Simulation summary

[HSEsol] rock-salt OSr in Fm3̄m: incompressibility = 100 GPa [observed: bulk modulus = 91 GPa (halite, 298 K, isothermal)]
[PBEsol] orthorhombic CdCs₂Se₈Sn₃ in P2₁2₁2₁: unit-cell parameter a = 7.926 angstrom, b lattice parameter = 12.592 angstrom, unit-cell parameter c = 18.552 angstrom [observed: a = 7.934, b = 12.734, c = 18.539 Å (293 K, diffraction, on the paper's own axes)]
[PBE0] tetragonal O₆Sb₂Zn in P4₂/mnm: calculated direct band gap = 3.58 eV [observed: optical gap = 3.38 eV (the weak onset of a forbidden direct transition, at an unstated temperature, from a Tauc plot, on a single crystal)]
[r2SCAN] orthorhombic Li₂Mo₂O₁₁Se₂ in Pmn2₁: atomic volume = 13.1 Å3/atom
[B3LYP] tetragonal CeC2 in I4/mmm (remark: in its own antiferromagnetic order): magnetic moment per atom = 0.00 μB per atom
[r2SCAN+D3] iseite (Mn₂Mo₃O₈) (remark: D3 may have made this false): atomic volume = 11.3 Å3/atom [observed: volume = 11.48 Å³/atom (293 K, diffraction)]
[HSEsol] LiAl(PO4)(OH) in P-1: static dielectric constant κ = 6.8
[BEEF-vdW] chalcopyrite P₂SnZn in I4̄2d: unit-cell parameter a = 5.727 angstrom, unit-cell parameter c = 11.476 angstrom [observed: a = 5.65, c = 11.3 Å (chalcopyrite, 298 K)]
[TASK] rutile TiO2 in P42/mnm, on the r2SCAN structure: calculated energy gap = 2.57 eV [observed: band gap = 3.0 eV (rutile, bulk)]
[BLYP] 1T-S₂Zr (remark: it relaxed far from the starting structure; without LO-TO splitting): highest optical phonon frequency at Γ = 313 cm⁻¹ [observed: highest zone-centre phonon = 332.7 cm⁻¹ (1T trigonal (phase I), powder, Raman scattering)]
[r2SCAN+D3] trigonal CsO₁₂Se₂Ta₃ in P3̄m1: unit-cell parameter a = 5.542 angstrom, unit-cell parameter c = 10.470 angstrom [observed: a = 5.515, c = 10.571 Å (293 K, diffraction)]
[MS2] monoclinic B₄Mn in P2₁/c: elastic stiffness coefficient c33 = 558 GPa, elastic stiffness coefficient c44 = 268 GPa, elastic stiffness coefficient c66 = 249 GPa
[HSE06+D3] orthoferrite FeO₃Sm (remark: 4f levels left out): calculated direct band gap = 3.61 eV [observed: optical gap = 2.06 eV]
[vdW-DF3-opt2] chalcanthite (CuSO₄·5H₂O): formation energy from the elements = -1.10 eV/atom [observed: formation enthalpy = -544.45 kcal/mol for CuSO4(H2O)5, or -1.1243 eV/atom (chalcanthite, 298 K)]
[HSEsol] magnesite (CMgO₃): atomic volume = 9.1 Å3/atom [observed: volume = 9.32 Å³/atom (diffraction)]
[PET-OMat, Reuss's bound at 300 K, on a structure that the potential relaxed and DFT didn't] ilmenite FeO₃Ti: incompressibility = 150 GPa [observed: bulk modulus = 177 GPa (ilmenite, single crystal, isothermal, K' assumed 4, diamond anvil cell XRD)]